First-principles data

According to HSE, a (10-10) slab of AlMn2O6 (around 8 Å in thickness, indices relative to the ordered structure's axes, outermost Mn exchanged for Fe) has a net magnetization of 0.67 μ_B/atom.

When LaNbO4 (C2/c) is measured, the optical gap is 4.35 eV (from a fit that allows for excitons, at an unstated temperature, by diffuse reflectance, on a powder). At the GGA-PBEsol level, Lu_Nb in fergusonite lanthanum niobate (1 out of 4) shows a calculated maximum bandgap in the neighbourhood of the Fermi energy of 3.555 eV and a calculated gap between the highest occupied and lowest unoccupied levels of 0.000 eV.

At the r²SCAN level, Cd substituting for Ga (site 1 of 3) in Au4Ga3Sn3 (space group P3m1) (8.33% Cd) shows a density of states within about 0.4 eV of the Fermi energy of 0.338 states/eV per atom.

At the OFR2 level, VMoCr2N4 (space group P-6m2, No. 187) shows a density of states within about 0.4 eV of the Fermi energy of 0.509 states/eV per atom.